Calculated properties

Cu2In2SiGeSe8 [C2] by DFT (PBEsol) -> volume 24.7 Å3/atom
BiGa3N4 [Pmm2] by MS-B86bl -> volume 13.5 Å3/atom
C4MnNS5 [C2/c], at 2 GPa by r2SCAN+rVV10 -> volume 19.1 Å3/atom
PdNi₃B₂ [Fmm2], uniaxially strained by -1% along [100] by BEEF-vdW -> volume 9.7 Å3/atom
Al₅N₃PAs [Imm2], (010) biaxial strain, ε = -0.5% by PET-OMat-S (machine-learned potential) -> volume 14.3 Å3/atom
LiZrCu₄ [F4̄3m] by PET-OMAD-S (machine-learned potential) -> volume 13.5 Å3/atom
C₆H₃Cl₃ [C2/c] by HSE06+D3 -> volume 15.3 Å3/atom
Ru3Cu2Al5 [P2/m] by PET-OMat-S (machine-learned potential) -> volume 13.4 Å3/atom
Po3AsP [P2/c] by SCAN+rVV10 -> volume 28.3 Å3/atom
Ti3Ru2Cu [P4/mmm] by PET-OMAD-S (machine-learned potential) -> volume 14.1 Å3/atom
Ag₃NO₃Se [R3c] by DFT (r2SCAN) -> volume 14.9 Å3/atom
LiScTiCoCu2Al3 [Pm] by DFT (PBEsol) -> volume 14.3 Å3/atom
ZrTi₂NiSi₄ [Pm], (001) biaxial strain, ε = -3.6% by DFT (PBEsol) -> volume 15.1 Å3/atom
SnNb2O6 [C2/c] by DFT (r2SCAN) -> volume 13.0 Å3/atom; vs observed: volume = 12.87 Å³/atom (diffraction)
Sc₂NbVO₈ [I4̄m2] by MACE-MPA-0 (machine-learned potential) -> volume 12.8 Å3/atom
CrV2CN2 [I4/mmm] by DFT (PBEsol) (remark: not the ground state) -> volume 8.5 Å3/atom